First-principles data

Sc4SbPSe2 (P2/m, no. 10) by DFT-r2SCAN -> mean Bader effective charge Q_B of Sc 1.63 e, mean Bader effective charge Q_B of Sb -1.61 e, mean Bader effective charge Q_B of P -1.96 e, mean Bader effective charge Q_B of Se -1.47 e
Pb2OClF (Cmme, no. 67) by DFT-r2SCAN -> principal EFG component V_zz at the Cl site -0.94 ×10²¹ V/m², EFG asymmetry parameter η at the Cl site 0.18, Cl quadrupolar coupling magnitude 1.86 MHz, Cl NQR frequency ν_NQR (highest line) 0.933 MHz, principal EFG component V_zz at the F site -0.99 ×10²¹ V/m², EFG asymmetry parameter η at the F site 0.38
intermetallic ScRhIn2 (I4/mmm, no. 139) by DFT-r2SCAN -> worst-axis resistivity scaling figure of merit ρ_0 × λ 17.1 ×10⁻¹⁶ Ω m²
Ca6IrSb2 (P-62m) by r2SCAN+rVV10 -> magnetization M 0.00 μ_B/atom
intermetallic Ta3Cr8Ga (P3m1, no. 156) by DFT-r2SCAN -> elastic constant C11 378 GPa, elastic constant C12 180 GPa, elastic constant C13 172 GPa, elastic constant C33 389 GPa, elastic constant C44 76.5 GPa, elastic constant C14 2.6 GPa
C21H14N2O (P21, no. 4) by r2SCAN+rVV10 -> electron effective mass at 6° from the normal to the bc plane 6.4 m_0, m_e* (6° from [001]) 23 m_0, electron effective mass m_e* along the b direction 30 m_0
intermetallic Mg6Au2Al (Immm, no. 71) by DFT-r2SCAN -> bare conduction-electron plasma energy E_p 4.21 eV, minimum principal-axis bare plasma energy ħω_p,min 3.42 eV, lowest volume plasmon energy E_p 10.27 eV, plasmonic quality factor −ε_1/ε_2 at 633 nm 1.5, α_s (opaque sample) 18 %, T_lum (film thickness 10 nm) 22 %
PtPS4 (P-1) by r2SCAN+rVV10 -> formation energy -0.21 eV atom⁻¹
Na3CeBr6 (C2) by r2SCAN+U shifted to the HSE06 gap -> optical absorption edge at 1 μm⁻¹ (direct transitions only) 6.22 eV, theoretical optical absorption onset relative to E_g 1.37 eV, optical absorption edge at 10 μm⁻¹ (direct transitions only) 7.24 eV, direct absorption coefficient at 589 nm 0.00 per μm, limiting efficiency of a 0.5-micrometre-thick solar cell based on the direct absorption spectrum 0.0 %
lithium iridium oxide (Li3IrO4) (C2/m, no. 12), Mössbauer signal from 193Ir nuclei by DFT-r2SCAN -> δ_IS (Ir, rel. to Ir metal) 0.13 mm/s
calcium cobalt silicide (CaCoSi) (P4/nmm, no. 129) by r2SCAN+rVV10 -> color coordinate L* 72, CIELAB a* 4, yellowness (b*) 13, C*_ab 14
CuCrSbO6 (P42nm) by r2SCAN+U -> valence band effective density of states N_v at 300 K 4.8e+20 cm⁻³, splitting between the top valence band and the next same-spin band 0.00 eV, depth of the opposite-spin valence-band top below the VBM 0.43 eV
NaUVO6 (P21/c) by DFT-r2SCAN -> bulk modulus K 36 GPa
intermetallic Ni2AuSn4 (R-3m, no. 166) by DFT-r2SCAN -> mean Bader effective charge Q_B of Ni -0.45 e, mean Bader effective charge Q_B of Au -0.78 e, mean Bader effective charge Q_B of Sn 0.42 e
ordered Hf0.5Ti0.5W2 (F-43m, no. 216) by DFT-r2SCAN -> mean Bader effective charge Q_B of Hf 1.54 e, mean Bader effective charge Q_B of Ti 1.42 e, mean Bader effective charge Q_B of W -0.74 e
intermetallic SrAg4Al9 (I4/mcm, no. 140) by DFT-r2SCAN -> ε′(633 nm) -15, absorptive part ε_2 of the complex permittivity for 633 nm light 25
calcium palladium silicide (Ca4Pd4Si3) (C2/c, no. 15) by DFT-r2SCAN (remark: metallic, and in good metals electrons carry most of the heat) -> carrier thermal conductivity LσT at 300 K calculated with PBEsol 13 W/mK, Pugh ratio (K/G) 2.13, longitudinal elastic wave velocity (v_l) 5.01 km/s, transverse sound velocity 2.69 km/s, average sound velocity 3.01 km/s, Debye temperature θ_D 331 K, minimum lattice thermal conductivity κ_min 0.79 W/mK
copper mercury sulfide (CuHg3S4) (Pmn21, no. 31) by DFT-r2SCAN -> mean Bader effective charge Q_B of Cu 0.65 e, mean Bader effective charge Q_B of Hg 0.58 e, mean Bader effective charge Q_B of S -0.60 e
thallium hafnium fluoride (Tl2HfF6) (P-3m1, no. 164) by r2SCAN + SOC -> spin splitting of the valence band 0.00 meV, valence-band spin-splitting constant 0.00 eV Å, CB spin splitting 0.00 meV, k-linear conduction-band spin-splitting coefficient 0.00 eV Å
intermetallic PdPt2Sn4 (R-3m, no. 166) by DFT-r2SCAN -> modulus of rigidity 38.9 GPa, Young's modulus E 105 GPa, ν 0.35, calculated density 10.9 g cm⁻³, bulk modulus 118 GPa, Ranganathan–Ostoja-Starzewski anisotropy index 0.47
HfTiCo2Ir2Zn2 (P-4m2, no. 115) by DFT-r2SCAN -> DOS at E_F 0.30 per eV per atom
sodium magnesium cadmium fluoride (Na2MgCdF6) (P21/c, no. 14) by DFT-HSE06 -> theoretical energy gap 7.07 eV
intermetallic LaAu2Sn2 (P21/m, no. 11) by DFT-r2SCAN -> mean Bader atomic volume of lanthanum 24.3 Å³, mean Bader atomic volume of gold 26.1 Å³, mean Bader atomic volume of tin 23.0 Å³
Cs2KBO3 (C2) by DFT-r2SCAN -> mean Bader atomic volume of cesium 35.6 Å³, mean Bader atomic volume of potassium 19.4 Å³, mean Bader atomic volume of boron 1.8 Å³, mean Bader atomic volume of oxygen 18.5 Å³
La6Ge2Te3Se (C2/m, no. 12) by r2SCAN+rVV10 -> elastic constant C44 64.2 GPa, elastic constant C55 28.7 GPa, elastic constant C66 24.0 GPa, elastic constant C15 18.5 GPa, elastic constant C25 -10.5 GPa, elastic constant C35 -8.8 GPa
CsCl-type yttrium antimonide (Pm-3m, no. 221) by r2SCAN+rVV10 -> mean Bader atomic volume of yttrium 17.4 Å³, mean Bader atomic volume of antimony 36.8 Å³
ordered MoSe1.5S0.5 (P3m1, no. 156) by r2SCAN+rVV10 -> electron density-of-states effective mass 2.3 m_0, N_c at 300 K 8.6e+19 cm⁻³, E_CB2 − E_CB1 0.45 eV, effective mass of a hole (m*_h) 0.96 m_0, hole density-of-states effective mass 0.96 m_0, valence band effective density of states N_v at 300 K 2.4e+19 cm⁻³
Ag3Sc(PO4)2 (C2/m, no. 12) by DFT-r2SCAN -> Ag 4d orbital occupancy per atom 9.9, occupied Ag 4d band centre relative to the VBM -1.93 eV, Sc 3d orbital occupancy per atom 1.1, occupied Sc 3d band centre relative to the VBM -4.39 eV, P 3p orbital occupancy per atom 1.1, occupied P 3p band centre relative to the VBM -6.00 eV
Li7B18Cl (Amm2, no. 38) by DFT-r2SCAN -> mean Bader effective charge Q_B of Li 0.89 e, mean Bader effective charge Q_B of B -0.29 e, mean Bader effective charge Q_B of Cl -0.94 e
C8H10 (P21/c) by r2SCAN+rVV10 -> elastic constant C44 3.9 GPa, elastic constant C55 6.5 GPa, elastic constant C66 3.7 GPa, elastic constant C15 -0.2 GPa, elastic constant C25 -0.8 GPa, elastic constant C35 -1.9 GPa
gadolinium indium oxide (Gd3In5O12) (Ia-3d, no. 230) by DFT-r2SCAN -> Gd 5d orbital occupancy per atom 1.1, occupied Gd 5d band centre relative to the VBM -2.45 eV, Gd 4f orbital occupancy per atom 7.1, occupied Gd 4f band centre relative to the VBM -2.60 eV, In 5s orbital occupancy per atom 0.6, occupied In 5s band centre relative to the VBM -4.49 eV
sulvanite Cu3VS4 (P-43m, no. 215) by DFT-HSE06 -> theoretical smallest direct gap 2.38 eV, theoretical band gap with SOC 2.01 eV [experiment: optical gap 1.3 eV (at an unstated temperature, by infrared absorption)]